DFT results

We ran PET-OMat-S (machine-learned potential) on cubic Y-Pd-Ag compound YPd4Ag (No. 216) and found that its modulus of rigidity (Hill average) is 45.29 GPa, its E_VRH is 120.9 GPa, its elastic stiffness c11 is 169.3 GPa, its elastic stiffness c12 is 98.52 GPa, its elastic stiffness c44 is 53.43 GPa and its Poisson's ratio νH in the Hill approximation is 0.335. When hexagonal manganese silicide (MnSi2) (No. 180) is calculated with MACE-MPA-0 (machine-learned potential), the modulus of rigidity (Hill average) is 174.5 GPa, the E_VRH is 438.5 GPa, the elastic stiffness c11 is 501.7 GPa, the elastic stiffness c12 is 182.8 GPa, the elastic stiffness c13 is 193.8 GPa and the elastic stiffness c33 is 563.6 GPa. When Nb4CuGa (I422) is calculated with MACE-MPA-0 (machine-learned potential), the modulus of rigidity (Hill average) is 51.40 GPa, the E_VRH is 139.2 GPa, the elastic stiffness c11 is 228.4 GPa, the elastic stiffness c12 is 156.3 GPa, the elastic stiffness c13 is 122.1 GPa and the elastic stiffness c33 is 194.0 GPa. We ran PET-OMAD-S (machine-learned potential) on orthorhombic ordered Zr0.5Ti0.5C (No. 59) and found that its modulus of rigidity (Hill average) is 157.2 GPa, its E_VRH is 384.0 GPa, its Poisson's ratio νH in the Hill approximation is 0.221, its isotropic aggregate VP is 8.576 km s⁻¹, its transverse elastic wave velocity in the polycrystal is 5.132 km s⁻¹ and its θD^el is 752.5 K. When tetragonal beryllium magnesium zinc sulfide (BeMgZn2S4) (No. 111) is calculated with PET-OMat-S+D3(BJ) (machine-learned potential), the modulus of rigidity (Hill average) is 33.11 GPa, the E_VRH is 86.76 GPa, the maximum phonon frequency at Γ (simulation cell) is 510.0 cm⁻¹, the enthalpy of mixing ΔH_mix from the P-43m end members BeZn3S4 and BeMg3S4 is 7.407 meV per atom, the Poisson's ratio νH in the Hill approximation is 0.310 and the isotropic aggregate VP is 6.072 km s⁻¹. We ran PBEsol on CdHg2Zn2S5 (R3m) and found that its modulus of rigidity (Hill average) is 20.75 GPa, its E_VRH is 56.27 GPa, its elastic stiffness c11 is 88.77 GPa, its elastic stiffness c12 is 49.75 GPa and its elastic stiffness c13 is 48.00 GPa. When Sc2ZrN3 (P-3m1) is calculated with PET-OMat-S (machine-learned potential), the modulus of rigidity (Hill average) is 155.2 GPa, the E_VRH is 372.7 GPa, the elastic stiffness c11 is 417.8 GPa, the elastic stiffness c12 is 104.6 GPa, the elastic stiffness c13 is 104.2 GPa and the elastic stiffness c33 is 410.4 GPa. When cubic Sc-Ti-Co compound ScTiCo4 (No. 216) is calculated with SevenNet-0 (machine-learned potential), the modulus of rigidity (Hill average) is 43.28 GPa, the E_VRH is 119.2 GPa, the elastic stiffness c11 is 200.1 GPa, the elastic stiffness c12 is 143.5 GPa, the elastic stiffness c44 is 57.54 GPa and the Poisson's ratio νH in the Hill approximation is 0.378. When orthorhombic ordered Zn0.5Hg0.5S0.25Se0.25Te0.5 (No. 35) is calculated with PBEsol, the modulus of rigidity (Hill average) is 18.26 GPa, the E_VRH is 49.09 GPa, the Poisson's ratio νH in the Hill approximation is 0.345, the isotropic aggregate VP is 3.355 km s⁻¹, the transverse elastic wave velocity in the polycrystal is 1.634 km s⁻¹ and the θD^el is 181.6 K. We ran BEEF-vdW on monoclinic Ag2HgSiSSe3 (No. 8) and found that its modulus of rigidity (Hill average) is 9.96 GPa, its E_VRH is 27.06 GPa, its Poisson's ratio νH in the Hill approximation is 0.359, its isotropic aggregate VP is 2.843 km s⁻¹ and its transverse elastic wave velocity in the polycrystal is 1.333 km s⁻¹. We ran SevenNet-l3i5 (machine-learned potential) on ZrNi2B2 (I4/mmm) and found that its modulus of rigidity (Hill average) is 98.55 GPa, its E_VRH is 256.3 GPa, its elastic stiffness c11 is 330.6 GPa, its elastic stiffness c12 is 175.3 GPa, its elastic stiffness c13 is 152.3 GPa and its elastic stiffness c33 is 305.9 GPa. When chalcopyrite MgSiN2 is calculated with PBEsol, the modulus of rigidity (Hill average) is 96.57 GPa, the E_VRH is 245.8 GPa, the elastic stiffness c11 is 312.1 GPa, the elastic stiffness c12 is 97.82 GPa and the elastic stiffness c13 is 156.8 GPa. Experimentally, MgSiN2 (Pna21) has a shear modulus of 113 GPa (powder) and a Young's modulus of 281 GPa (powder). When tetragonal Sr2SbBr (No. 123) is calculated with PBEsol, the modulus of rigidity (Hill average) is 19.24 GPa, the E_VRH is 47.84 GPa, the elastic stiffness c11 is 50.59 GPa, the elastic stiffness c12 is 27.46 GPa, the elastic stiffness c13 is 6.38 GPa and the elastic stiffness c33 is 101.3 GPa. When monoclinic sodium lithium cadmium oxide (NaLiCdO2) (No. 12) is calculated with MACE-MPA-0 (machine-learned potential), the modulus of rigidity (Hill average) is 25.00 GPa, the E_VRH is 64.67 GPa, the Poisson's ratio νH in the Hill approximation is 0.293, the isotropic aggregate VP is 4.514 km s⁻¹, the transverse elastic wave velocity in the polycrystal is 2.442 km s⁻¹ and the θD^el is 338.2 K. We ran PBEsol on trigonal ordered Rb0.5Na0.5AgSe (No. 164) and found that its modulus of rigidity (Hill average) is 15.79 GPa, its E_VRH is 40.93 GPa, its elastic stiffness c11 is 87.61 GPa, its elastic stiffness c12 is 43.84 GPa, its elastic stiffness c13 is 20.94 GPa and its elastic stiffness c33 is 25.99 GPa. We ran revPBE0 on LiCuInAlTe2S2 (P1) and found that its modulus of rigidity (Hill average) is 21.05 GPa, its E_VRH is 54.24 GPa, its maximum phonon frequency at Γ (simulation cell) is 414.0 cm⁻¹, its enthalpy of mixing ΔH_mix from the I-4 end members LiCuInAlTe4 and LiCuInAlS4 is 29.86 meV per atom, its Poisson's ratio νH in the Hill approximation is 0.288 and its isotropic aggregate VP is 4.038 km s⁻¹. When orthorhombic calcium cadmium zinc sulfide (CaCdZn2S4) (No. 38) is calculated with MACE-MPA-0+D3(BJ) (machine-learned potential), the modulus of rigidity (Hill average) is 9.72 GPa, the E_VRH is 27.63 GPa, the Poisson's ratio νH in the Hill approximation is 0.421, the isotropic aggregate VP is 4.410 km s⁻¹, the transverse elastic wave velocity in the polycrystal is 1.629 km s⁻¹ and the θD^el is 192.7 K. When cubic Nb-V-W compound NbV4W (No. 216) is calculated with MACE-MPA-0 (machine-learned potential), the modulus of rigidity (Hill average) is 95.80 GPa, the E_VRH is 250.2 GPa, the elastic stiffness c11 is 325.7 GPa, the elastic stiffness c12 is 158.9 GPa, the elastic stiffness c44 is 105.1 GPa and the Poisson's ratio νH in the Hill approximation is 0.306. When InSb3STe5 (Pm) is calculated with rVV10, the modulus of rigidity (Hill average) is 14.43 GPa, the E_VRH is 37.67 GPa and the Poisson's ratio νH in the Hill approximation is 0.305. When monoclinic Cd3SbBr2Cl (No. 6) is calculated with MACE-MPA-0 (machine-learned potential), the modulus of rigidity (Hill average) is 4.01 GPa, the E_VRH is 10.93 GPa, the maximum phonon frequency at Γ (simulation cell) is 213.0 cm⁻¹, the enthalpy of mixing ΔH_mix from the Pm end members Cd3SbBr3 and Cd3SbCl3 is -3.699 meV per atom, the Poisson's ratio νH in the Hill approximation is 0.363 and the isotropic aggregate VP is 2.182 km s⁻¹. We ran r²SCAN+rVV10 on triclinic PtTeClF (No. 2) and found that its modulus of rigidity (Hill average) is 13.61 GPa, its E_VRH is 35.81 GPa, its maximum phonon frequency at Γ (simulation cell) is 418.6 cm⁻¹ and its Poisson's ratio νH in the Hill approximation is 0.315. When tetragonal Ti-Ru-Au-Sn compound TiRuAuSn (No. 119) is calculated with PET-OMAD-S (machine-learned potential), the modulus of rigidity (Hill average) is 50.50 GPa, the E_VRH is 138.0 GPa, the elastic stiffness c11 is 208.0 GPa, the elastic stiffness c12 is 174.6 GPa, the elastic stiffness c13 is 129.7 GPa and the elastic stiffness c33 is 269.8 GPa. We ran PET-OMat-S (machine-learned potential) on tetragonal Zr-Ti-Ag-In compound ZrTi2AgIn2 (No. 139) and found that its modulus of rigidity (Hill average) is 42.71 GPa, its E_VRH is 111.4 GPa, its elastic stiffness c11 is 134.5 GPa, its elastic stiffness c12 is 68.05 GPa, its elastic stiffness c13 is 79.38 GPa and its elastic stiffness c33 is 131.8 GPa. We ran r2SCAN on orthorhombic CdHg2Se2Te (No. 44) and found that its modulus of rigidity (Hill average) is 13.81 GPa, its E_VRH is 37.69 GPa, its Poisson's ratio νH in the Hill approximation is 0.365, its isotropic aggregate VP is 3.028 km s⁻¹, its transverse elastic wave velocity in the polycrystal is 1.398 km s⁻¹ and its θD^el is 148.8 K. When tetragonal Ba-Sc-Al compound BaScAl (No. 139) is calculated with PBEsol, the modulus of rigidity (Hill average) is 18.41 GPa, the E_VRH is 46.03 GPa, the elastic stiffness c11 is 64.00 GPa, the elastic stiffness c12 is 10.28 GPa, the elastic stiffness c13 is 18.77 GPa and the elastic stiffness c33 is 52.71 GPa. We ran MACE-MPA-0+D3(BJ) (machine-learned potential) on Ag2Ga2GeO6 (C2/m) and found that its modulus of rigidity (Hill average) is 37.44 GPa, its E_VRH is 101.0 GPa, its maximum phonon frequency at Γ (simulation cell) is 630.8 cm⁻¹, its Poisson's ratio νH in the Hill approximation is 0.349, its isotropic aggregate VP is 5.147 km s⁻¹ and its transverse elastic wave velocity in the polycrystal is 2.482 km s⁻¹. When tetragonal CuGa2AsSe2 (No. 119) is calculated with PBEsol, the modulus of rigidity (Hill average) is 33.27 GPa, the E_VRH is 86.10 GPa, the elastic stiffness c11 is 121.3 GPa, the elastic stiffness c12 is 32.40 GPa, the elastic stiffness c13 is 55.28 GPa and the elastic stiffness c33 is 98.29 GPa. When tetragonal Cr-Mn-Sn compound Cr3MnSn2 (No. 99) is calculated with MACE-MPA-0 (machine-learned potential), the modulus of rigidity (Hill average) is 47.92 GPa, the E_VRH is 118.3 GPa, the elastic stiffness c11 is 109.9 GPa, the elastic stiffness c12 is 33.24 GPa, the elastic stiffness c13 is 65.35 GPa and the elastic stiffness c33 is 151.3 GPa. When hexagonal Sc-Ir-Ga-Al compound Sc3IrGa2Al3 (No. 189) is calculated with PET-OMat-S (machine-learned potential), the modulus of rigidity (Hill average) is 67.39 GPa, the E_VRH is 164.7 GPa, the elastic stiffness c11 is 175.7 GPa, the elastic stiffness c12 is 45.67 GPa, the elastic stiffness c13 is 71.03 GPa and the elastic stiffness c33 is 160.9 GPa. We ran PBEsol on hexagonal titanium copper telluride (Ti6CuTe2) (No. 189) and found that its modulus of rigidity (Hill average) is 63.62 GPa, its E_VRH is 163.8 GPa, its elastic stiffness c11 is 223.8 GPa, its elastic stiffness c12 is 101.2 GPa, its elastic stiffness c13 is 80.52 GPa and its elastic stiffness c33 is 192.6 GPa. When Cd2Sn2P3Sb (C2) is calculated with PBEsol, the modulus of rigidity (Hill average) is 25.82 GPa, the E_VRH is 67.35 GPa, the maximum phonon frequency at Γ (simulation cell) is 323.3 cm⁻¹, the Poisson's ratio νH in the Hill approximation is 0.304, the isotropic aggregate VP is 4.205 km s⁻¹ and the transverse elastic wave velocity in the polycrystal is 2.231 km s⁻¹. When orthorhombic LuTaN2O (No. 42) is calculated with MACE-MPA-0 (machine-learned potential), the modulus of rigidity (Hill average) is 52.94 GPa, the E_VRH is 140.5 GPa, the Poisson's ratio νH in the Hill approximation is 0.327, the isotropic aggregate VP is 4.525 km s⁻¹, the transverse elastic wave velocity in the polycrystal is 2.295 km s⁻¹ and the θD^el is 323.9 K.